DFT results

When TaNBr (Cmmm, no. 65) (at a pressure of 16 GPa) is calculated with DFT-PBE, the density of states within about 0.2 eV of the Fermi level is 0.358 states/eV per atom. We ran MACE-MPA-0 (machine-learned potential) on SnGeTi2O8 (P3, no. 143) and found that its volume is 23.0 Å³ per atom. When Rb2AgPO4 (P2_1/m, no. 11) is calculated with DFT (r2SCAN), the calculated band gap is 2.78 eV. We ran DFT-PBEsol on AlWCo6 (P-6m2) and found that its density of states within about 0.2 eV of the Fermi level is 1.220 states/eV per atom, its spin polarisation near the Fermi level is -45.37 % and its largest spin moment on one atom is 0.956 μB. When Zr2TaNb2N5 (Imm2, no. 44) (uniaxial strain ∥ [100]: +1%) is calculated with DFT (r2SCAN), the density of states within about 0.2 eV of the Fermi level is 0.376 states/eV per atom and the uniaxial stress, positive in tension is 2.973 GPa. When KCdCO3F (P-6m2, no. 187) is calculated with DFT-PBE, the mean electron effective mass is 0.42 electron masses. When TaAlN2 (P-3m1) is calculated with DFT-PBE, the density is 9.995 g/cm³, the mean distance to the nearest neighbour is 2.098 Å, the lattice constant a is 2.901 Å, the lattice constant c is 5.378 Å and the mean distance from the Al site to its 6 nearest neighbours is 2.044 Å. When cubic Rb2Se is calculated with DFT-PBEsol, the calculated smallest direct gap is 2.166 eV. We ran PET-OMAD-S (machine-learned potential) on GaN ((0001) biaxial strain, ε = +3%) and found that its volume is 11.9 Å³ per atom. In experiments on unstrained GaN (P63mc), the volume is 11.52 Å³/atom (diffraction). We ran r2SCAN+D3(BJ) on TaPtTe4 (P2/m, no. 10) and found that its mean distance from the Te site to its 3 nearest neighbours is 2.752 Å. When double perovskite Sr2ZnWO6 (P2_1/c, no. 14) ((001) biaxial strain, ε = +0.75%) is calculated with DFT-PBE, the calculated smallest direct gap is 3.252 eV. When PbCrO4 (P2_1/c, no. 14) is calculated with PBE+U, the volume is 15.5 Å³ per atom. When it is measured, the volume is 14.62 Å³/atom (diffraction). When a sheet of Sn4Se3STe4 is calculated with DFT-PBE (remark: doubtful), the work function is 5.45 eV. We ran DFT (r2SCAN) on PbFCl-type PbFI and found that its mean distance to the nearest neighbour is 2.830 Å, its lattice constant a is 4.218 Å and its mean distance from the I site to its 13 nearest neighbours is 3.811 Å. As measured, it has a = 4.235, c = 8.81 Å (PbFCl type). When Lu2GaScO6 (P-6m2) (+4.5% uniaxial strain along [1-100], other dimensions held) is calculated with vdW-DF2, the hole mass (harmonic mean over directions) is 1.357 m_e. We ran DFT-PBE on ZnIn (P-6m2, no. 187) (remark: without LO-TO splitting) and found that its highest zone-center phonon frequency is 156 cm⁻¹. We ran DFT-PBEsol on In2GeSiO7 (Cm, no. 8) (uniaxial strain ∥ [100]: -0.75%) and found that its longest distance from O to its first shell of neighbours is 1.763 Å and its mean transverse strain is 0.249 %. When CrSi2 (P6422) (+2.4% uniaxial strain along [0001]) is calculated with revPBE, the mean electron effective mass is 0.80 electron masses. In the lab, unstrained CrSi2 (C40, P6222) shows an electron mass of 20.2 m_e (density-of-states). When Al5P3Sb2 (R3m, no. 160) is calculated with DFT-PBE, the volume is 24.3 Å³ per atom. When Sc4GaN5 (R-3m, no. 166) is calculated with DFT-PBEsol, the formation energy is -1.71 eV per atom. When Ni2ZnGa (Pmm2, no. 25) is calculated with DFT-PBE, the formation energy is -0.32 eV per atom. We ran PET-OMat-S (machine-learned potential) on Tl2LiInCl6 (P-3m1, no. 164) (at a pressure of 6 GPa) and found that its volume is 22.5 Å³ per atom. When CoAg (P-6m2, no. 187) ((11-20) biaxial strain, ε = -3%) is calculated with DFT (LDA), the net magnetic moment is 0.82 μB per atom. We ran DFT-PBE on In4AlP5 (R3m, no. 160) ((0001) biaxial strain, ε = -2%) and found that its calculated band gap is 0.80 eV. In experiments on Al0.2In0.8P (P63mc), the band gap is 1.8 eV (nanostructure, 300 K, broad cathodoluminescence peak assigned to the shell). When ThCoGa4 (Cmcm) is calculated with DFT (r2SCAN), the lattice constant a is 4.139 Å, the lattice constant b is 15.61 Å, the lattice constant c is 6.556 Å, the density is 8.938 g/cm³, the mean distance to the nearest neighbour is 2.554 Å and the shortest distance from Ga to its first shell of neighbours is 2.312 Å. When Na2PtC2 (P-3m1, no. 164) is calculated with TPSS, the volume is 18.6 Å³ per atom. When MnFePtCo (P4mm) is calculated with TPSS, the net magnetic moment is 2.21 μB per atom. When L12 CuAu3 is calculated with SevenNet-l3i5 (machine-learned potential), the formation energy is -0.02 eV per atom. In experiments on CuAu3 (phase not stated), the formation enthalpy is -16.1 kJ/mol (298 K). When Sr2HfSnO6 (P4/mcc, no. 124) is calculated with DFT (r2SCAN), the energy relative to the I4/m order is 4.940 meV/atom. When Co3Pt2Ni3 (Pm, no. 6) is calculated with DFT-PBE, the density of states within about 0.2 eV of the Fermi level is 1.108 states/eV per atom, the spin polarisation near the Fermi level is -70.60 % and the largest spin moment on one atom is 1.880 μB. When HfSnO4 (R-3m, no. 166) is calculated with SevenNet-0 (machine-learned potential), the formation energy is -2.48 eV per atom. When LaYO3 (R-3c, no. 167) is calculated with DFT (r2SCAN), the hole mass (harmonic mean over directions) is 0.988 m_e.